Formula	Space group	Case	Method	Remark	Result	measured
orthorhombic magnesium sesquicarbide	Pnnm, no. 58	-	DFT-HSE06	-	calculated widest gap near the Fermi level 2.450 eV; calculated gap between filled and empty levels 2.450 eV	-
monoclinic Sb2AsS2	C2/m, no. 12	Bi_As, 1/6 substitution	B3PW91	-	calculated widest gap near the Fermi level 1.010 eV; calculated gap between filled and empty levels 1.010 eV	-
KAgOsCl6	P312	Se substituting for Cl, 1 in 18	HSEsol	-	calculated widest gap near the Fermi level 1.437 eV; net spin moment of the cell 5 μB; largest spin moment on one atom 1.567 μB	-
zircon-type ZrSiO4	-	Rh_Si, 1/6 substitution	DD-RSH-CAM	doubtful	calculated widest gap near the Fermi level 4.539 eV	undoped ZrSiO4 (I41/amd): band gap = 7.1 eV (estimate from synchrotron-excited luminescence spectra)
Rb2GeClBr3	Immm	neutral Br vacancy (6-fold site), 35-atom cell	DFT-r2SCAN	-	calculated widest gap near the Fermi level 0.829 eV; calculated gap between filled and empty levels 0.198 eV	-
monoclinic zirconium molybdate	C2/m, no. 12	-	optB88-vdW	-	calculated widest gap near the Fermi level 2.952 eV; calculated gap between filled and empty levels 2.952 eV	-
monoclinic In3Ga3SeTe5	Cm, no. 8	-	HSE06+D3(BJ)	-	calculated widest gap near the Fermi level 1.294 eV; calculated gap between filled and empty levels 1.294 eV	-
rhombohedral Ba2OsBiO6	R-3, no. 148	Cl_O, 1/18 substitution	DFT-PBEsol	not the ground state; doubtful	calculated widest gap near the Fermi level 0.226 eV	-
cubic Au3NbTe4	P-43m, no. 215	-	mBEEF	-	calculated widest gap near the Fermi level 1.204 eV; calculated gap between filled and empty levels 1.204 eV	-
rhombohedral Sr4IrO6	R-3c, no. 167	Sn_Ir, 1/4 substitution	DFT (LDA)	-	calculated widest gap near the Fermi level 1.904 eV; calculated gap between filled and empty levels 0.000 eV	-
tetragonal Ag4TiSe4	I-42m, no. 121	Hf_Ti, 1/4 substitution	N12-SX	-	calculated widest gap near the Fermi level 1.818 eV; calculated gap between filled and empty levels 1.818 eV	-
triclinic Cd6HgTe7	P1, no. 1	-	DFT (LDA)	-	calculated widest gap near the Fermi level 0.456 eV; calculated gap between filled and empty levels 0.456 eV	-